SCAN run on (001)-oriented scheelite-type NaO4I surface, 8.8 Å thick film finished: IP = 8.7 eV
HSEsol run on (11-20)-oriented GaInPAs surface in P3m1, 8.1 Å thick film finished: IP = 5.7 eV
HSE06@PBE run on alpha-PtO2 in P63mc, atomically thin sheet, 1-layer finished: IP = 8.2 eV
DFT-r2SCAN run on brizziite (NaSbO3), (10-11) surface, 4.5 Å thick film finished: IP = 6.7 eV
DFT-PBEsol run on Cd4S2SeTe in Cm, (010) surface, 6.4 Å film finished: IP = 5.7 eV
DFT-PBE run on (110)-oriented B1 ScN surface, 6.4 Å thick film finished: IP = 3.5 eV
revPBE+D3 run on SnGeS2Se2, atomically thin sheet (remark: doubtful) finished: IP = 5.9 eV
BLYP run on (110)-oriented thortveitite-type In2Ge2O7 surface in C2/m, 15.9 Å thick film finished: IP = 7.3 eV
DFT-PBEsol run on (11-20)-oriented SnZnAsSb surface in R3m, 8.5 Å thick film finished: IP = 4.7 eV
HSE06@PBE run on Sb2Se3 in Pnma, atomically thin sheet, 1-layer finished: IP = 5.5 eV; vs experimental value: Sb2Se3 (orthorhombic, Pbnm setting, Pnma): ionisation energy 5.13 eV ((100) face, XPS valence band edge and secondary electron cut-off)
DFT-r2SCAN run on (11-20)-oriented Si2GeSn surface in R3m, H-terminated 6.1 Å slab finished: IP = 4.9 eV
DFT-PBEsol run on (110)-oriented NaI surface in Fm-3m, 6.8 Å thick film finished: IP = 5.4 eV; vs experimental value: NaI (Fm-3m): ionisation energy 7.3 eV (photoemission threshold)
DFT-r2SCAN run on SnTiZr2S5Se3, atomically thin sheet finished: IP = 6.2 eV
HSEsol run on Sb2Se2Te in R-3m, sheet, 3 layers finished: IP = 5.3 eV
DFT-PBE run on cubic diamond (C), (111) surface, H-terminated 8.2 Å slab finished: IP = 3.6 eV
r²SCAN+rVV10 run on BiSb3Te6 in Cm, atomically thin sheet, thickness of 2 layers finished: IP = 4.5 eV
vdW-DF-C09 run on (11-20)-oriented Al3Ga2P4As surface in R3m, 3.9 Å thick film finished: IP = 5.6 eV
DFT-PBEsol run on ilmenite-type LiNbO3 in R-3, (0001) surface, 4.7 Å film finished: IP = 6.7 eV
HSE06@PBE run on (110)-oriented HfGeTe4 surface in Cmc21, 3.8 Å thick film finished: IP = 5.4 eV
DFT-PBEsol run on NbS2I2, atomically thin sheet finished: IP = 5.4 eV
HSE06@PBE run on (100)-oriented PbMgO2 surface in P4/nmm, 6.0 Å thick film finished: IP = 5.5 eV
DFT-r2SCAN run on α-GeSe in Pnma, sheet, 2 layers finished: IP = 4.7 eV; vs experimental value: GeSe (orthorhombic (GeS-type, Pnma)): ionisation energy 5.47 eV (photoemission)
PBE+D3(BJ) run on SnSeS in Imma, (110) surface, 13.5 Å film finished: IP = 5.8 eV
DFT-PBEsol run on diamond cubic Si in Fd-3m, (001) surface, 10.9 Å film, hydrogen-capped finished: IP = 5.0 eV
r²SCAN0+D4 run on quartz (SiO2) in P3221, (0001) surface, 12.7 Å thick film finished: IP = 10.3 eV; vs experimental value: SiO2 (amorphous): ionisation energy 9.4 eV
PBE+D3(BJ) run on PtSn2S2Se4 in Cm, atomically thin sheet, thickness of 2 layers (remark: doubtful) finished: IP = 5.7 eV
DFT-r2SCAN run on (11-20)-oriented MgSiN2 surface in R-3m, 7.1 Å thick film finished: IP = 4.3 eV
DFT-PBE run on Sn3HfS8, atomically thin sheet finished: IP = 6.8 eV
vdW-DF-cx run on wurtzite SnC in P63mc, (11-20) surface, 3.5 Å film, hydrogen-capped finished: IP = 5.5 eV
DFT-PBE run on (110)-oriented SnS2 surface in Pa-3, 4.5 Å thick film finished: IP = 6.1 eV; vs experimental value: SnS2 (P-3m1): ionisation energy 6.54 eV
RPBE run on CdSe, (10-10) film, about 15 Å thick, with Te for the outermost Se finished: IP = 5.0 eV
rev-vdW-DF2 run on ScGe2SbSe5 in P3m1, atomically thin sheet, 1-layer (remark: doubtful) finished: IP = 6.3 eV